* cubic LaH2: PET-MAD-S 1.6 (machine-learned potential) lowest optical phonon at the zone centre (negative if imaginary) 817.3 cm⁻¹
* Zn2C (Fm-3m, No. 225): PBEsol density 7.033 g/cm³, mean distance to the nearest neighbour 2.220 Å, lattice constant a 5.128 Å, mean distance from the Zn site to its 4 nearest neighbours 2.220 Å
* MgCu2-type YPt2: PET-OMat-S (machine-learned potential) volume 19 Å³ per atom [experiment: volume 18.34 Å³/atom (diffraction)]
* Al2AsSb (P-4m2): GW (G0W0 from PBEsol) calculated smallest direct gap 1.246 eV
* rutile GeO2: PET-OMAD-S (machine-learned potential) elastic constant C44 145.6 GPa, Poisson's ratio (Hill average) 0.262, longitudinal speed of sound in a polycrystal 8.061 km/s, transverse speed of sound in a polycrystal 4.577 km/s, elastic Debye temperature 717.5 K [experiment: C44 161.5 GPa (single crystal, ultrasonics), Poisson's ratio 0.256 (rutile, 293 K, Hill average of single-crystal elastic constants, ultrasonic pulse), longitudinal speed of sound 8.56 km/s (rutile, 298 K), transverse speed of sound 4.9 km/s (rutile, 298 K), Debye temperature 870 K (tetragonal)]
* MgAl2O4 spinel (Fd-3m, No. 227): PBE energy of formation -3.0 eV per atom [experiment: formation enthalpy -2299.1 kJ/mol (spinel, 298.15 K, about 15% inversion)]
* Sc2InN3 (I4/mmm, No. 139), +1.5% (001) biaxial strain, out-of-plane dimension fixed: PET-OMat-S (machine-learned potential) energy relative to the unstrained cell 6.948 meV/atom, mean in-plane stress, positive in tension 5.913 GPa
* TiVMoC2 (R3m, No. 160): LDA (remark: doubtful: it includes the strain energy of another functional's geometry) energy of formation -0.5 eV per atom